First-principles data

Formula & Space group & System & Theory & Result & expt. \\
\hline
Na$_6$BiH$_2$Br & #225 & start: r²SCAN & G₀W₀@r²SCAN & minimum direct band gap E$_g$ (G0W0 on r2SCAN) 2.82 eV; energy of the minimum direct gap above E$_g$ in r²SCAN-based G₀W₀ 0.00 eV & - \\
Y$_2$ScAlO$_6$ & #14 & - & r²SCAN & magnetic moment 0.00 μ_B/atom & - \\
NiAs-type CuSn & - & - & rev-vdW-DF2 & mean atomic volume 19.0 Å³/atom & volume = 19.33 Å³/atom (diffraction) \\
Hg$_3$SbAsS$_3$ & #143 & - & r²SCAN+rVV10 & crystal density 7.14 g/cc; formation energy ΔE$_{cp}$ relative to the most competing phases 55 meV/atom; cohesive energy per atom 2.32 eV per atom & Hg3SbAsS3 (tvalchrelidzeite, P21): density = 7.505 g/cm³ (X-ray density) \\
1T-TiTe$_2$ & #164 & - & r²SCAN & ΔE$_f$ -0.83 eV per atom & formation enthalpy = -50.9 kcal/mol \\
Ga$_2$(BO$_3$)F$_3$ & #155 & - & r²SCAN0 & magnetic moment 0.00 μ_B/atom & - \\
KCrF$_6$ & #148 & - & r²SCAN & ΔE$_f$ -2.70 eV per atom & - \\
TlNbO3 & R-3 & - & GGA-PBEsol & crystal density 6.75 g/cc & - \\
CrTiO(PO$_4$) & #15 & - & r²SCAN & maximum local magnetic moment 3.01 μB; magnetization 0.39 T; ferromagnetic stabilization energy relative to the lowest competing magnetic order 3 meV per magnetic atom & - \\
monoclinic ScOF & P21/c & - & HSE06 & calculated smallest direct gap 6.59 eV; crystal density 3.86 g/cc; formation energy ΔE$_{cp}$ relative to the most competing phases -11 meV/atom & - \\
Cs$_2$CrTiCl$_6$ & #12 & - & r²SCAN+U+rVV10 & crystal density 3.49 g/cc; formation energy ΔE$_{cp}$ relative to the most competing phases 4 meV/atom & - \\
KMoF$_4$ & #15 & - & r²SCAN & calculated smallest direct gap 2.30 eV & - \\
KBi$_2$CuS$_4$ & #36 & - & GGA-PBE & crystal density 5.27 g/cc; formation energy ΔE$_{cp}$ relative to the most competing phases 7 meV/atom; cohesive energy per atom 3.27 eV per atom & - \\
RbBeVO4 & F-43m & - & HSE06 & calculated bandgap 4.91 eV & - \\
CsCoFeO$_4$ & #17 & - & r²SCAN+U & mean atomic volume 20.0 Å³/atom & - \\
Mg$_3$TeS$_2$ & #44 & - & r²SCAN+rVV10 & ΔE$_f$ -1.41 eV per atom & - \\